DFT results

antifluorite disodium selenide (Fm-3m, cubic), under biaxial strain of +1% in the (111) plane by r²SCAN -> cell volume per atom 26.2 Å3/atom; vs measured: unstrained Na2Se (Fm-3m): volume 26.31 Å³/atom (diffraction)
LiF (lithium fluoride) by HSE06 -> calculated bandgap 11.60 eV; vs measured: band gap 14.2 eV